DFT-r2SCAN predicts that CaMgMo2N4 (space group P21/m) has an E$_f$ of -0.9 eV atom⁻¹. DFT-r2SCAN predicts that monoclinic MgGa$_2$GeN$_4$ (space group Pc) has an E$_f$ of -0.7 eV atom⁻¹. optB86b-vdW gives rhombohedral Ba$_5$Pb$_2$Te$_4$ (space group R$\bar{3}$m) an E$_f$ of -1.5 eV atom⁻¹. DFT-r2SCAN predicts that hexagonal WMo$_6$Re$_2$C$_9$ (space group P$\bar{6}$2m) has an E$_f$ of -0.1 eV atom⁻¹. DFT-r2SCAN gives orthorhombic FeCo$_2$Pd$_2$Pt (space group Amm2) an E$_f$ of -0.1 eV atom⁻¹. r2SCAN+rVV10 predicts that monoclinic SiS$_3$ (space group C2) has an E$_f$ of -0.5 eV atom⁻¹. r2SCAN+rVV10 predicts that triclinic Sc$_2$O$_2$(SeO$_3$) (space group P$\bar{1}$) (spin-restricted) has an E$_f$ of -2.6 eV atom⁻¹. DFT-r2SCAN gives orthorhombic Sr$_2$Cu$_2$IrO$_5$ (space group Cmmm) an E$_f$ of -1.6 eV atom⁻¹. r2SCAN+U gives monoclinic Sr$_2$BiFeO$_6$ (space group C2/m) an E$_f$ of -2.2 eV atom⁻¹. r2SCAN+rVV10 predicts that tetragonal La$_2$Th$_2$Pu (space group I4/mmm) has an E$_f$ of 0.0 eV atom⁻¹. DFT-r2SCAN predicts that MnRh2O5H (space group P63/mmc) has an E$_f$ of -1.2 eV atom⁻¹. DFT-r2SCAN gives rhombohedral YIn$_4$N$_5$ (space group R3m) an E$_f$ of -0.4 eV atom⁻¹. DFT-r2SCAN gives monoclinic Ag$_2$ZnRuO$_4$ (space group C2/m) an E$_f$ of -0.7 eV atom⁻¹. r2SCAN+U predicts that orthorhombic ZnNiRuO$_4$ (space group Imma) has an E$_f$ of -1.4 eV atom⁻¹. DFT-r2SCAN predicts that FeAs2 (space group Pnnm) has an E$_f$ of -0.1 eV atom⁻¹. Experiment gives it a formation enthalpy of -86 kJ/mol, or -0.2971 eV/atom (powder, high-temperature calorimetry by Stolyarova). DFT-r2SCAN predicts that triclinic Al$_2$TaO$_5$ (space group P1) has an E$_f$ of -3.1 eV atom⁻¹. DFT-r2SCAN gives monoclinic YZnGaO$_4$ (space group C2) an E$_f$ of -2.6 eV atom⁻¹. DFT-r2SCAN predicts that Na4YTi3Se8 (space group R-3m) has an E$_f$ of -1.5 eV atom⁻¹. r2SCAN+rVV10 gives CaV2O6 (space group Cmce) an E$_f$ of -2.9 eV atom⁻¹. In experiments on CaV2O6 (C2/m), the formation enthalpy is -2.6824 eV/atom (single crystal, 298 K). r2SCAN+rVV10 gives hexagonal FeScSe$_3$ (space group P$\bar{6}$m2) an E$_f$ of -1.0 eV atom⁻¹. HSE06+D3 gives Tl8In6Se11 (space group Cm) an E$_f$ of -0.5 eV atom⁻¹. DFT-r2SCAN predicts that orthorhombic Lu$_2$RuB$_6$ (space group Pbam) has an E$_f$ of -0.8 eV atom⁻¹. DFT-r2SCAN gives Fe4Ni2Pt (space group I41/amd) an E$_f$ of -0.2 eV atom⁻¹. DFT-r2SCAN gives orthorhombic BaZnO (space group Cmcm) an E$_f$ of -1.8 eV atom⁻¹. DFT-r2SCAN gives RuSb2Te4 (space group C2/m) (no spin) an E$_f$ of -0.1 eV atom⁻¹. r2SCAN+rVV10 gives monoclinic Pb$_2$Au$_4$O$_8$(O$_2$) (space group P2/c) an E$_f$ of -0.4 eV atom⁻¹. DFT-r2SCAN predicts that Tl2Sn2TaO5 (space group P1) has an E$_f$ of -1.7 eV atom⁻¹. DFT-r2SCAN gives cubic Mn$_{22}$PdB$_6$ (space group Fm$\bar{3}$m) an E$_f$ of -0.2 eV atom⁻¹. r2SCAN+rVV10 predicts that monoclinic Mg$_2$Ti(CN$_2$)N$_2$ (space group Pm) (spin-restricted) has an E$_f$ of -1.2 eV atom⁻¹. DFT-r2SCAN gives tetragonal V$_{11}$Mn$_8$Al$_5$ (space group P4/nmm) an E$_f$ of -0.3 eV atom⁻¹. DFT-r2SCAN predicts that hexagonal Zr$_4$TaNbN$_6$ (space group P$\bar{6}$2m) has an E$_f$ of -1.6 eV atom⁻¹. DFT-r2SCAN predicts that monoclinic MgGa$_2$GeO$_6$ (space group P2$_1$/c) has an E$_f$ of -2.2 eV atom⁻¹.